HSE06 predicts that Cs2Hg2Te3 (C2/m) has a formation energy of -0.7 eV/atom.

r2SCAN+D3(BJ) predicts that mercury(I) azide (P2$_{1}$/c, #14) has a calculated smallest direct gap of 2.740 eV.

MACE-MPA-0 (machine-learned potential) gives Sc$_{2}$Cu$_{9}$Ga (P4/mmm, #123) a shear modulus (Hill average) of 31.60 GPa, a Young's modulus (Hill average) of 86.64 GPa, an elastic constant C11 of 146.0 GPa, an elastic constant C12 of 83.49 GPa, an elastic constant C13 of 104.9 GPa and an elastic constant C33 of 128.2 GPa.

PET-OMat-S (machine-learned potential) predicts that Dy$_{2}$Pt$_{5}$Si$_{2}$ (P4/mmm, #123) has an elastic constant C44 of 80.57 GPa, a Poisson's ratio (Hill average) of 0.346, a longitudinal speed of sound in a polycrystal of 3.969 km/s, a transverse speed of sound in a polycrystal of 1.925 km/s and an elastic Debye temperature of 248.7 K.

r²SCAN gives β-SnS (Cmcm) (+2% biaxial strain in the (010) plane, other dimensions held) a mean distance to the nearest neighbour of 2.556 Å, a shortest distance from Sn to its first shell of neighbours of 2.556 Å and a longest distance from Sn to its first shell of neighbours of 2.960 Å.

r²SCAN predicts that V$_{15}$Fe (Cmmm, #65) (at 4 gigapascals) has a lattice constant a of 5.888 Å, a lattice constant b of 8.307 Å, a lattice constant c of 8.353 Å, a density of 6.665 g/cm³, a mean distance to the nearest neighbour of 2.527 Å and a shortest distance from V to its first shell of neighbours of 2.495 Å.

r²SCAN gives Ta4ZrC4 (I4/m) a volume of 13 Å³/atom.

TASK gives Ag$_{2}$MgGeS$_{4}$ (I$\bar{4}$2m, #121) a mean electron effective mass of 0.24 m_e.

PBEsol gives CsHfBr$_{3}$ (P6$_{3}$/mmc, #194) (remark: without LO-TO splitting) a highest zone-center phonon frequency of 190 cm-1.

SevenNet-l3i5 (machine-learned potential) gives GdAgOSe (P4/nmm, #129) (remark: without LO-TO splitting) a highest zone-center phonon frequency of 457 cm-1.

r2SCAN+D3(BJ) gives Sn$_{2}$PtS$_{6}$ (P$\bar{3}$m1, #164) a formation energy of -0.5 eV/atom.

DD-r2SCANH predicts that BaGa$_{4}$O$_{7}$ (Pmn2$_{1}$, #31) (biaxially strained by +0.5% in the (001) plane) has a calculated band gap of 6.1 eV.

PBEsol gives NiAg$_{5}$In$_{4}$ (C2/m, #12) a formation energy of 0.0 eV/atom.

Experimentally, CoPt (P4/mmm) has a volume of 13.34 Å³/atom (diffraction). LDA gives L10 CoPt a volume of 13 Å³/atom.

r2SCAN+SOC gives Hf$_{3}$Pb$_{2}$ (P4/mbm, #127) a calculated band gap of 0.0 eV.

SevenNet-0 (machine-learned potential) predicts that CaPt3CuB (P6/mmm) has a shear modulus (Hill average) of 39.27 GPa, a Young's modulus (Hill average) of 108.2 GPa, an elastic constant C11 of 201.5 GPa, an elastic constant C12 of 122.9 GPa, an elastic constant C13 of 119.2 GPa and an elastic constant C33 of 209.0 GPa.

HSE06 predicts that Ca4Nb2O9 (P63/m) has a calculated smallest direct gap of 5.834 eV.

rev-vdW-DF2 predicts that TaSn$_{4}$S$_{7}$Se$_{3}$ (P3m1, #156) has a volume of 23 Å³/atom.

In the lab, Ca3WO6 (P21/c) at ambient pressure shows a volume of 12.91 Å³/atom (diffraction). LDA predicts that tricalcium tungstate (Fm$\bar{3}$m, #225) (at 3 gigapascals) has a volume of 13 Å³/atom.

MS0 predicts that lead orthogermanate (I4/mmm, #139) has a mean electron effective mass of 0.27 m_e.

HSEsol gives Ag$_{4}$SrCS (P$\bar{6}$m2, #187) (in the Na$_{4}$SrCS lattice) a calculated band gap of 0.0 eV.

Measurements on Si (Fd-3m) find a volume of 20.02 Å³/atom (diffraction). PET-OMat-S (machine-learned potential) gives hexagonal diamond elemental silicon a volume of 20 Å³/atom.

PBEsol+SOC gives HfV$_{2}$N (Cmmm, #65) (in the HfTi$_{2}$N lattice) a density of states within about 0.2 eV of the Fermi level of 1.080 states/eV per atom, a largest spin moment on one atom of 0.283 μB and a largest orbital moment on one atom, in size of 0.017 μB.

LDA predicts that HfZrSe$_{3}$Te (Pm, #6) has a density of states within about 0.2 eV of the Fermi level of 0.125 states/eV per atom.

HSE06+D3(BJ) gives C₁₂H₈AuN₅O₃ (C2, no. 5) (+1.5% biaxial strain in the (001) plane, other dimensions held) a calculated band gap of 2.4 eV.

TM predicts that La$_{2}$RhPdB$_{2}$N$_{2}$ (P$\bar{4}$m2, #115) has a formation energy of -1.1 eV/atom.

r2SCAN+D3(BJ) gives SnPt$_{3}$Te$_{8}$ (P$\bar{3}$m1, #164) (biaxially strained by +1% in the (0001) plane) a volume of 26 Å³/atom.

r²SCAN gives V6TeSe (P3) (at 6 GPa) a calculated band gap of 0.0 eV.

SCAN gives Co$_{5}$Pd (P4/mmm, #123) a net magnetic moment of 1.6 μB/atom.

optB88-vdW predicts that KAlSiO$_{4}$ (I$\bar{4}$, #82) has a mean electron effective mass of 0.50 m_e.

PBEsol gives YTiNbIr2 (I-4m2) a volume of 19 Å³/atom.

GW (G0W0 from HSE06) gives RbAuS$_{2}$O$_{8}$ (P$\bar{1}$, #2) a calculated band gap of 5.5 eV.